Calculated properties

Crystal, Symmetry, Case, Theory, Net magnetic moment [μB/atom], expt.
TaFe2Pt, I-4m2, "(100) surface, 3.7 Å film", HSEsol, 1.2, -
UPtAl, P-62m, -, HSE06, 0.8, "net moment 0.46 μB/atom (at a low temperature, from the magnetisation, on a single crystal)"
Ru2CoNi, P-6m2, "(11-20) surface, 7.8 Å film", HSE06, 1.5, -
tetragonal MnFe3, I4/mmm, -, r2SCAN, 2.7, -